Co$_{4}$PdSi$_{5}$ (cobalt palladium silicide) [P4/m, #83]
functional: SevenNet-l3i5 (machine-learned potential)
atomic volume: 11.4 Å^3/atom

intermetallic Nb$_{4}$Al$_{3}$ [P6/mmm, #191]
functional: DFT-HSE06
atomic volume: 16.5 Å^3/atom

ScBN$_{2}$ [C2/m, #12], +2% strain applied along the [100] axis
functional: DFT-PBEsol
atomic volume: 9.1 Å^3/atom

Ag$_{3}$P$_{11}$ (silver phosphide) [Cm, #8]
functional: PET-OMat-S (machine-learned potential)
atomic volume: 20.8 Å^3/atom
experiment: volume = 20.31 Å³/atom (diffraction)

intermetallic Ni$_{2}$Al$_{3}$ [I4/mmm, #139]
functional: PET-OMat-S (machine-learned potential)
atomic volume: 12.8 Å^3/atom

Hf$_{3}$Co$_{2}$Ni$_{2}$Si$_{5}$ (hafnium cobalt nickel silicide) [Pmm2, #25]
functional: DFT-PBEsol
atomic volume: 15.0 Å^3/atom

cuprous cyanide (CuCN) [R3m, #160]
functional: rev-vdW-DF2
atomic volume: 16.4 Å^3/atom

intermetallic Ti$_{2}$MoNi [P4/mmm, #123]
functional: DFT-r2SCAN
atomic volume: 14.6 Å^3/atom

chromium mononitride (CrN) [I4/mmm, #139], -1% strain applied along the [100] axis
functional: DFT-PBEsol
atomic volume: 8.4 Å^3/atom
experiment: unstrained CrN (Fm-3m): volume = 8.92 Å³/atom (diffraction)

AgMnTiS$_{4}$ (silver manganese titanium sulfide) [Imma, #74], +3% biaxial strain parallel to (001)
functional: DFT-r2SCAN
atomic volume: 19.5 Å^3/atom

C$_{4}$H$_{10}$N$_{4}$S$_{2}$ [P$\bar{1}$, #2], P = 4 GPa
functional: PET-OMat-S+D3(BJ) (machine-learned potential)
atomic volume: 8.2 Å^3/atom

C$_{32}$H$_{16}$O$_{6}$ [P2$_{1}$/c, #14], P = 2 GPa
functional: rVV10
atomic volume: 9.1 Å^3/atom
experiment: C32H16O6 (P21/c) at ambient pressure: volume = 10.56 Å³/atom (diffraction)

AgSn [Pm-3m]
functional: DFT-r2SCAN
atomic volume: 22.1 Å^3/atom

intermetallic TaWRh$_{4}$Ni$_{2}$ [C2, #5]
functional: PET-OMat-S (machine-learned potential)
atomic volume: 13.8 Å^3/atom

Sc4VP5 [Immm]
functional: SevenNet-l3i5 (machine-learned potential)
atomic volume: 18.0 Å^3/atom

intermetallic FeCo$_{8}$ [I4/mmm, #139], -2% strain applied along the [110] axis
functional: DFT-PBEsol
atomic volume: 10.5 Å^3/atom

InMnGe (indium manganese germanide) [P4/nmm, #129]
functional: DFT-PBEsol
atomic volume: 16.8 Å^3/atom

α-elemental boron, +0.8% biaxial strain parallel to (11$\bar{2}$0)
functional: PET-OMAD-S (machine-learned potential)
atomic volume: 7.3 Å^3/atom
experiment: unstrained B (R-3m): volume = 7.32 Å³/atom (diffraction)

IrCo3Ni3 [R3m]
functional: SevenNet-0 (machine-learned potential)
atomic volume: 11.7 Å^3/atom

antimony(III) sulfide (Sb$_{2}$S$_{3}$) [R$\bar{3}$c, #167]
functional: DFT-PBEsol
remark: doubtful: it relaxed to a cell whose proportions differ from the given one's by over 8%
atomic volume: 26.0 Å^3/atom
experiment: Sb2S3 (Pnma): volume = 24.25 Å³/atom (173 K, diffraction)

thortveitite-type indium pyrosilicate, +0.8% strain applied along the [001] axis
functional: DFT-r2SCAN
atomic volume: 12.1 Å^3/atom
experiment: unstrained In2Si2O7 (C2/m): volume = 11.89 Å³/atom (300 K, diffraction)

Mg$_{2}$GeSe$_{4}$ [Fd$\bar{3}$m, #227]
functional: DFT-r2SCAN
atomic volume: 23.0 Å^3/atom

Ba$_{4}$CuAgAu$_{2}$O$_{8}$ [I4/mmm, #139]
functional: DFT-r2SCAN
atomic volume: 17.6 Å^3/atom

Ga [Im-3m]
functional: r2SCAN+D3(BJ)
atomic volume: 17.7 Å^3/atom
experiment: Ga (Cmcm): volume = 18.68 Å³/atom (257 K, diffraction)

intermetallic Ta$_{2}$Pd$_{3}$Au$_{4}$ [C2/m, #12]
functional: DFT-r2SCAN
atomic volume: 16.3 Å^3/atom

intermetallic MoAu$_{5}$ [P$\bar{6}$2m, #189], +1% biaxial strain parallel to (0001)
functional: DFT-HSE06
remark: doubtful: the run may have ended in a false, metastable or unconverged electronic or spin state
atomic volume: 17.3 Å^3/atom

Pb$_{5}$Se$_{3}$Te$_{2}$ [C2/m, #12], P = 1.5 GPa
functional: MACE-MPA-0 (machine-learned potential)
atomic volume: 31.2 Å^3/atom

PtAg3 [Pm-3m]
functional: WC
atomic volume: 16.2 Å^3/atom

L12 MnPt3 [Pm-3m], spins parallel
functional: DFT-PBEsol
atomic volume: 14.5 Å^3/atom
experiment: MnPt3 (Pm-3m): volume = 14.80 Å³/atom (diffraction)

Mn6ZnSn [Pm], at 2 GPa
functional: MACE-MPA-0 (machine-learned potential)
remark: doubtful
atomic volume: 13.0 Å^3/atom

intermetallic ErLi$_{2}$Au$_{3}$ [P4/mmm, #123]
functional: MS-B86bl
remark: not the ground state; doubtful: the cell isn't fully relaxed
atomic volume: 17.7 Å^3/atom

tungsten disulphide (WS$_{2}$) [P$\bar{6}$m2, #187], P = 4.5 GPa
functional: CHGNet 0.3.0+D3(BJ) (machine-learned potential)
atomic volume: 17.0 Å^3/atom
experiment: WS2 (R3m) at ambient pressure: volume = 17.74 Å³/atom (diffraction)